Simulation summary

At the PET-OMat-S (machine-learned potential) level, 4H-ZnS (uniaxial [11$\bar{2}$0] strain of -2.4%) shows a V/N of 20.0 Å3/atom. Measurements on unstrained ZnS (4-layer polytype, P63mc) find a volume of 19.81 Å³/atom (diffraction).

At the r²SCAN level, cubic Ba$_{2}$TlTaO$_{6}$ (Fm$\bar{3}$m, No. 225) (uniaxial [001] strain of -0.8%) shows a V/N of 14.9 Å3/atom.

At the r²SCAN level, LaCo2Al2B (P4/mmm) shows a formation energy of -0.42 eV/atom.

According to HSE, orthorhombic HfSeH$_{2}$ (Pmn2$_{1}$, No. 31) (remark: without LO-TO splitting) has a highest phonon wavenumber at q = 0 (without LO–TO splitting) of 1451 cm^-1.

At the DFT-LDA level, rhombohedral Sb$_{2}$S$_{2}$Se (R$\bar{3}$m, No. 166) (external pressure of 3 GPa) shows a V/N of 22.4 Å3/atom.

According to GGA-PBEsol, VPd7 (I4/mmm) (-1% uniaxial strain along [110]) has an average DOS within approximately ±0.2 eV of the Fermi level of 1.038 states/eV per atom, a strain energy per atom of 1.187 meV per atom and a σ (uniaxial, tension positive) of -2.479 GPa.

At the PBEsol+SOC level, AgPbAlTe3 (Cm) shows a theoretical smallest valence-to-conduction band gap at the same k-point of 0.816 eV.

According to HSE, trigonal Y$_{3}$AuZn$_{2}$ (P$\bar{3}$m1, No. 164) has a V/N of 23.1 Å3/atom.

According to optPBE-vdW, CuAg (P-3m1) has an average DOS within approximately ±0.2 eV of the Fermi level of 0.299 states/eV per atom, a Voigt–Reuss–Hill shear modulus of 30.60 GPa, a Hill-averaged Young's modulus of 83.40 GPa, a C$_{11}$ of 146.8 GPa, a C$_{12}$ of 89.25 GPa and a C$_{13}$ of 69.36 GPa.

According to SOGGA11, monoclinic Cd$_{3}$HgSe$_{3}$Te (Cm, No. 8) has a formation energy of -0.50 eV/atom.

According to r2SCAN+rVV10, rhombohedral Ga$_{2}$Al$_{2}$P$_{3}$Sb (R3m, No. 160) (remark: doubtful: it includes the strain energy of another functional's geometry) has a formation energy of -0.43 eV/atom.

According to MACE-MPA-0 (machine-learned potential), ScCdPt4 (F-43m) has a lowest zone-center optical phonon frequency (negative if imaginary) of -40.30 cm^-1.

According to PET-OMat-S+D3(BJ) (machine-learned potential), orthorhombic RuAsP (Pmn2$_{1}$, No. 31) has a compression modulus of 177 GPa.

According to PET-OMAD-S (machine-learned potential), Mo2CSi (P63/mmc) (on the lattice of Ti2CSi) (remark: without LO-TO splitting) has a highest phonon wavenumber at q = 0 (without LO–TO splitting) of 632 cm^-1.

According to GGA-PBEsol, tetragonal Y$_{2}$MgAl (P4/mmm, No. 123) has a lowest zone-center optical phonon frequency (negative if imaginary) of 112.6 cm^-1, a phonon-limited in-plane resistivity ρ$_{ab}$ at 300 K of 45.39 μΩ·cm, a c-axis ρ$_{e}$-ph at 300 K of 39.91 μΩ·cm, an EPC constant λ of 0.294 and an electron mean free path at 300 K of 6.087 nm.

According to r²SCAN, HfIr (Cmmm) has a theoretical band gap of 0.00 eV.

At the r²SCAN level, Sn2GeSTe2 (P3m1) shows a conduction-band effective mass of 0.24 m_0.

According to r2SCAN+rVV10, SrAl4S7 (C2/c) has a V/N of 24.0 Å3/atom.

According to optB86b-vdW, monoclinic PtAuBi$_{3}$ (P2$_{1}$/m, No. 11) has a formation energy of -0.13 eV/atom.

At the GGA-PBEsol level, trigonal GaInAsBi (P3m1, No. 156) shows a V/N of 29.9 Å3/atom.

According to DFT-LDA, tetragonal CaLiBi (I4/mmm, No. 139) has an average DOS within approximately ±0.2 eV of the Fermi level of 0.277 states/eV per atom.

According to BEEF-vdW, orthorhombic La$_{2}$Ag$_{3}$AuSi$_{4}$ (C222, No. 21) (external pressure of 4.5 GPa) has a V/N of 19.3 Å3/atom.

According to GGA-PBEsol, monoclinic TaReMoP$_{3}$ (Cm, No. 8) has an average DOS within approximately ±0.2 eV of the Fermi level of 0.407 states/eV per atom, a Voigt–Reuss–Hill shear modulus of 134.4 GPa, a Hill-averaged Young's modulus of 339.8 GPa, a direction-averaged ω$_{p}$ of 4.385 eV, a mean ρ$_{0}$ × λ over crystal directions of 13.53 10⁻¹⁶ Ω m² and a polycrystalline Poisson's ratio ν (Hill average) of 0.264.

According to r²SCAN, tetragonal Sc$_{3}$PtNi$_{2}$ (P4/mmm, No. 123) has a V/N of 16.3 Å3/atom.

According to GGA-PBEsol, tetragonal BaSrCuO$_{2}$Se (I4/mmm, No. 139) has a lowest zone-center optical phonon frequency (negative if imaginary) of 86.10 cm^-1.

According to r²SCAN, trigonal Cu$_{2}$GaAlO$_{4}$ (P$\bar{3}$m1, No. 164) has a V/N of 10.4 Å3/atom.

At the GGA-PBEsol level, D022 NbPd3 (I4/mmm) (+1.8% shear strain between [110] and [001]) (remark: without LO-TO splitting) shows a highest phonon wavenumber at q = 0 (without LO–TO splitting) of 211 cm^-1.

According to DFT-LDA, BaBi (C2/m) has an average DOS within approximately ±0.2 eV of the Fermi level of 0.358 states/eV per atom and an average v$_{F}$ of 3.361 10⁵ m/s.

At the SCAN+rVV10 level, rhombohedral lanthanum orthochromite (remark: not the ground state) shows a V/N of 11.7 Å3/atom. When LaCrO3 (R-3c) is measured, the volume is 11.79 Å³/atom (diffraction).

At the GGA-PBEsol level, ordered Rb0.5K1.5S (P-4m2) shows a Debye temperature Θ$_{D}$ from the average sound velocity of 211.0 K.

According to GGA-PBEsol, D022 NbAl$_{3}$ (remark: without LO-TO splitting) has a highest phonon wavenumber at q = 0 (without LO–TO splitting) of 360 cm^-1.

According to GGA-PBEsol, trigonal NbAlN$_{2}$ (P3m1, No. 156) has an average DOS within approximately ±0.2 eV of the Fermi level of 0.444 states/eV per atom, an average v$_{F}$ of 3.091 10⁵ m/s, a direction-averaged ω$_{p}$ of 3.210 eV, a ħω_p,ab of 3.250 eV, a bare c-axis plasma frequency ω$_{p}$,c of 3.127 eV and a mean ρ$_{0}$ × λ over crystal directions of 16.64 10⁻¹⁶ Ω m².